Calculated properties

HfTiSe (P4/nmm, tetragonal) / r2SCAN+rVV10 / E$_{f}$: -0.91 eV per atom
ThNi (Pnma, orthorhombic) / PBE / E$_{f}$: -0.44 eV per atom
LuRu$_{4}$B$_{4}$ (I4$_{1}$/acd, tetragonal) / r2SCAN / E$_{f}$: -0.52 eV per atom
3R-MoSe2 (R3m) / r2SCAN+rVV10 / E$_{f}$: -0.75 eV per atom; vs measured: MoSe2 (P63/mmc): formation enthalpy = -234.4 kJ/mol (298 K, fluorine combustion calorimetry)
KIr$_{2}$B$_{2}$ (I4/mmm, tetragonal) / r2SCAN+rVV10 / E$_{f}$: -0.28 eV per atom
ZrIr$_{2}$ (Fd$\bar{3}$m, cubic) / r2SCAN / E$_{f}$: -0.74 eV per atom
K$_{2}$BeZnP$_{2}$ (Pmmn, orthorhombic) / r2SCAN+rVV10 / E$_{f}$: -0.56 eV per atom
Li$_{3}$MgAlTe$_{2}$S$_{2}$ (Pnma, orthorhombic) / r2SCAN / E$_{f}$: -1.21 eV per atom
Ni$_{3}$As (Pm$\bar{3}$m, cubic) / PBE / E$_{f}$: -0.14 eV per atom
GeSe (P$\bar{3}$m1, trigonal) / r2SCAN+D4 / E$_{f}$: -0.15 eV per atom; vs measured: GeSe (Pnma): formation enthalpy = -50.3 kJ/mol (298.15 K, fluorine combustion calorimetry)
tetragonal Mo$_{2}$N / r2SCAN+rVV10 / E$_{f}$: -0.37 eV per atom; vs measured: formation enthalpy = -81.9 kJ/mol (at 298 K, by combustion calorimetry)
SrAl$_{2}$GeO$_{6}$ (P$\bar{1}$, triclinic) / PBEsol / E$_{f}$: -2.71 eV per atom
Pb$_{3}$ZnGe$_{5}$O$_{14}$ (P321, trigonal) / r2SCAN / E$_{f}$: -1.67 eV per atom
MnP-type RhSb / PBEsol / E$_{f}$: -0.50 eV per atom
K$_{3}$VO$_{4}$·2H$_{2}$O (I$\bar{4}$2d, tetragonal) / r2SCAN / E$_{f}$: -1.81 eV per atom
Sr$_{2}$MnFeO$_{6}$ (R$\bar{3}$m, rhombohedral) / r2SCAN+U / E$_{f}$: -2.39 eV per atom